- PbTiCSn in No. 25: LDA (remark: doubtful: the average over energy may be far from the value at the Fermi level itself, and can even change the other way) density of states N(E) averaged over approximately E_F ± 0.2 eV 0.589 states/eV per atom
- In2SeS in No. 156, at 1.5 GPa: PBE+D3(BJ) cell parameter a 3.918 angstrom, unit cell dimension c 15.93 angstrom, ρ_calc 5.344 g/cm3, nearest-neighbor distance averaged over all atoms 2.581 angstrom, shortest S–neighbor distance in the first coordination shell 2.534 angstrom, distance from S to its farthest first-shell neighbor 2.535 angstrom
- Fe3CoB4 in No. 6: PBE E_f -0.37 eV per atom
- BaPbF4 in P4/nmm: LAK electron effective mass 0.60 m_e
- NiPtCuAl in No. 216: PET-OMat-S (machine-learned potential) C11 154.3 GPa, C12 183.1 GPa, C44 95.17 GPa
- Al2NP in P3m1, -2% biaxial strain in the (0001) plane: r²SCAN volume 14.5 A^3/atom
- Sn3Ge3Si4 in No. 44: PBE volume 25.8 A^3/atom
- tetragonal PtS, -0.75% biaxial strain in the (001) plane: PBEsol volume 18.2 A^3/atom [experiment: unstrained PtS (P42/mmc): volume = 18.36 Å³/atom (diffraction)]
- Sn4GeSeTe4 in R3m: LDA calculated direct band gap 0.202 eV
- GeSiO4 in No. 5, +1.5% biaxial strain in the (001) plane: HSE06@PBE calculated direct band gap 6.177 eV
- SnO2 in No. 154: PBEsol E_f -1.38 eV per atom [experiment: SnO2 (tetragonal, P42/mnm): formation enthalpy = -577.63 kJ/mol (298 K)]
- Ga2S2Se in No. 44, -1.2% biaxial strain in the (100) plane: PET-MAD-S 1.6 (machine-learned potential) (remark: without LO-TO splitting) highest-frequency Γ mode without LO–TO splitting 338 cm⁻¹
- In2GaP2As in No. 44: PBE0@PBE calculated electronic band gap 1.90 eV
- SrPb3S2Se2 in No. 166: PET-OMAD-S (machine-learned potential) volume 27.5 A^3/atom
- TaVSe5 in No. 107: PBE density of states N(E) averaged over approximately E_F ± 0.2 eV 0.638 states/eV per atom, spin polarisation near the Fermi level 10.78 %
- wurtzite InP: r²SCAN incompressibility 68 GPa [experiment: InP (F-43m): bulk modulus = 72.47 GPa]
- CoNiAl in No. 8, +2% biaxial strain in the (001) plane, other dimensions held: LDA calculated electronic band gap 0.00 eV
- In2GaAlO6 in No. 8, -1% uniaxial strain along [010]: HSE06@PBE calculated direct band gap 3.195 eV
- Be4EuZn4Al4 in No. 12: PBE+U volume 15.5 A^3/atom
- BiSb3Te6 in No. 160: revPBE+D3(BJ) (remark: doubtful: so small a gap may close between the k-points) calculated electronic band gap 0.02 eV [experiment: BiSb3Te6 (alloy, R-3m): band gap = 0.17 eV (FTIR absorption edge)]
- MoReTe4 in No. 187: r²SCAN density of states N(E) averaged over approximately E_F ± 0.2 eV 0.321 states/eV per atom, spin polarisation near the Fermi level 75.07 %, maximum spin magnetic moment on a single atom 0.844 μB
- InGa2N3 in Imm2: r²SCAN transverse wave speed c_T in a polycrystalline solid 3.692 km s⁻¹, Debye temperature from elastic wave velocities 525.9 K
- CsGaTe2 in No. 15, -1% biaxial strain in the (010) plane: PBEsol distance from Ga to its farthest first-shell neighbor 2.648 angstrom, ε_zz (z normal to the (010) plane) 1.016 %
- Hf5S2Se8 in No. 164, +3% biaxial strain in the (0001) plane, other dimensions held: PBE+D3(BJ) calculated direct band gap 1.191 eV